DFT results

β-niobium oxyphosphate in Pnma, #62, +1% axial strain in the [100] direction | DFT-PBEsol | computed direct band gap: 2.369 eV
orthorhombic TiFe₃Ge₈ in C222, #21 | DFT (LDA) | DOS within ~0.4 eV of EF: 0.650 states/eV per atom | spin polarisation near the Fermi level: -17.50 % | maximum spin magnetic moment on a single atom: 1.129 Bohr magnetons
PdTaNbS₆, two-dimensional crystal | AM05 | work function Φ: 5.49 eV
tetragonal NbZrO₄ in P4̄m2, #115, (001) biaxial strain, ε = -1.2% | SevenNet-0 (machine-learned potential) | atomic volume: 11.2 Å3/atom
willemite-II silicon nitride | DFT-PBEsol | lattice parameter a: 6.457 Å | mass density: 3.462 g/cm³ | average nearest-neighbour interatomic distance: 1.748 Å | shortest interatomic distance involving Si: 1.748 Å [expt.: Si3N4 (phase not stated): density 3.2 g/cm³]
NaAgO in F-43m, +2% biaxial strain in the (001) plane | DFT-PBE | atomic volume: 15.9 Å3/atom [expt.: unstrained NaAgO (I-4m2): volume 17.37 Å³/atom (diffraction)]
trigonal HfTiVN₃ in P3m1, #156, 4 GPa | DFT-PBEsol | computed energy gap: 0.00 eV
In4GeO8 in C2/m | revPBE+D3 | computed energy gap: 0.83 eV
orthorhombic GeSi₂O₆ in C222, #21, (001) biaxial strain, ε = -1.5% | DFT-PBEsol (remark: doubtful) | shortest Ge nearest-neighbour distance: 1.728 Å | first-shell Ge bond distance (max.): 1.728 Å
tetragonal Mg₂CdHg₂Se₅ in I4̄m2, #119 | MACE-MPA-0 (machine-learned potential) | atomic volume: 29.3 Å3/atom
trigonal TaNbN₂ in P3̄m1, #164, [11̄00]–[0001] shear strain: +1.5% | DFT-PBEsol | computed energy gap: 0.00 eV
orthorhombic Sc₂GaN₃ in Immm, #71 | DFT-PBE (remark: without LO-TO splitting) | maximum zone-center phonon frequency (no LO-TO splitting): 578 1/cm
monoclinic Ga₆AlAs₆Sb in Cm, #8 | HSE06@PBE | computed direct band gap: 1.001 eV
rhombohedral CdSnPBi in R3m, #160, keeping the CdSnPSb lattice | PBE+D3(BJ) (remark: doubtful: differences from other cells or methods may come from unequal k-meshes, smearings or other settings) | lowest zone-center optical phonon frequency (negative if imaginary): 32.55 1/cm
monoclinic InGaAlN₃ in Cm, #8 | MACE-MPA-0 (machine-learned potential) | lowest zone-center optical phonon frequency (negative if imaginary): 128.6 1/cm
trigonal Cd₅HgS₂Se₄ in P3m1, #156, (0001) biaxial strain, ε = +2.4% | PET-OMAD-S (machine-learned potential) | atomic volume: 27.8 Å3/atom